Simulation summary

* CaBe2Ge2 [P4/nmm]: MS2 (remark: doubtful: it includes the strain energy of another functional's geometry) formation energy -0.29 eV per atom
* Th4As3PTe4 [I-42m]: r²SCAN+SOC formation energy -1.35 eV per atom
* KVSe2 [C2/c]: optB88-vdW formation energy -0.97 eV per atom
* full-Heusler FeCo2Ge: PET-OMat-S (machine-learned potential) formation energy -0.17 eV per atom; vs measured: formation enthalpy -46.39 kJ/mol (powder, 298 K, high-temperature direct synthesis calorimetry)
* A-type Y2O3: SevenNet-0 (machine-learned potential) formation energy -3.52 eV per atom; vs measured: Y2O3 (Ia-3): formation enthalpy -1905.3 kJ/mol (298 K)
* CsRb3Pd2Bi2As2 [Amm2]: SevenNet-l3i5 (machine-learned potential) formation energy -0.46 eV per atom
* SrZn2Sb2 [P-3m1]: PBEsol formation energy -0.46 eV per atom
* wurtzite GaN: MACE-MPA-0 (machine-learned potential) formation energy -0.54 eV per atom; vs measured: formation enthalpy -37.7 kcal/mol, or -0.817 eV/atom (standard heat of formation extracted from N2 equilibrium pressure curve, equilibrium N2 pressure)
* Ni6CuAu5 [Pmm2]: PBE (remark: doubtful: it includes the strain energy of another functional's geometry) formation energy 0.23 eV per atom
* 2H-WTe2 [P6_3/mmc], atomically thin sheet, 1L: PBE+rVV10L (remark: doubtful: it includes the strain energy of another functional's geometry) formation energy 0.02 eV per atom
* WMoS4 [Pmmn]: PET-OMat-S+D3(BJ) (machine-learned potential) formation energy -0.98 eV per atom
* Ta3NbW2C6 [P-62m]: LDA formation energy -0.23 eV per atom
* Hf4TeSe6S [P3m1]: MACE-MPA-0+D3(BJ) (machine-learned potential) formation energy -1.35 eV per atom
* Mg3Cd3Zn6Se11S [P31m]: PET-MAD-S 1.6 (machine-learned potential) formation energy -0.98 eV per atom
* Sn2SSe3 [P21/m]: r²SCAN+D3(BJ) formation energy -0.47 eV per atom
* In3GaAl2P6 [P1]: r2SCAN formation energy -0.51 eV per atom
* TaMoC2 [P-6m2]: PBE (remark: doubtful: it includes the strain energy of another functional's geometry) formation energy -0.21 eV per atom
* α-quartz BeF2: revTPSS (remark: doubtful: it includes the strain energy of another functional's geometry) formation energy -3.20 eV per atom; vs measured: formation enthalpy -1027 kJ/mol (298 K, Kubaschewski thermochemical tables)
* PdAuSn8 [C222]: optB88-vdW (remark: doubtful: it includes the strain energy of another functional's geometry) formation energy -0.15 eV per atom
* TiMoCo [Ima2]: MACE-MPA-0 (machine-learned potential) formation energy -0.18 eV per atom
* TiSi2O6 [C222]: SevenNet-l3i5 (machine-learned potential) formation energy -2.86 eV per atom
* MgCd2ZnTe4 [Cm]: MACE-MPA-0 (machine-learned potential) formation energy -0.58 eV per atom
* Y2VPO8 [I-4m2]: LDA formation energy -3.34 eV per atom
* LaGa2 [P6/mmm]: r²SCAN+D3(BJ) (remark: doubtful: it includes the strain energy of another functional's geometry) formation energy -0.82 eV per atom; vs measured: formation enthalpy -207 kJ/mol (298.15 K, liquid gallium solution calorimetry)
* Sc2InN3 [P-3m1]: PBEsol formation energy -1.32 eV per atom
* TaS2 [R-3m], atomically thin sheet, 1L: LDA (remark: doubtful: it includes the strain energy of another functional's geometry) formation energy -1.15 eV per atom
* 211 MAX phase V2AlC: PET-OMat-S (machine-learned potential) formation energy -0.55 eV per atom; vs measured: formation enthalpy -188 kJ/mol, or -0.488 eV per atom (give or take 0.037, at 298 K, from a reaction's equilibrium temperature)
* L12 PdPt3: PBE formation energy -0.03 eV per atom
* geikielite (MgTiO3) [R-3]: MACE-MPA-0 (machine-learned potential) formation energy -3.12 eV per atom; vs measured: formation enthalpy -1573 kJ/mol, or -3.2601 eV/atom (geikielite, rhombohedral, 298 K)
* CoI2 [P-3m1], atomically thin sheet, 1L: rev-vdW-DF2 formation energy -0.25 eV per atom
* Pd6Si2Ge [P-6]: r2SCAN (remark: doubtful: it includes the strain energy of another functional's geometry) formation energy -0.64 eV per atom
* Te5Se [C2]: PBEsol+D3(BJ) (remark: doubtful: it relaxed to a cell whose proportions differ from the given one's by over 8%) formation energy -0.01 eV per atom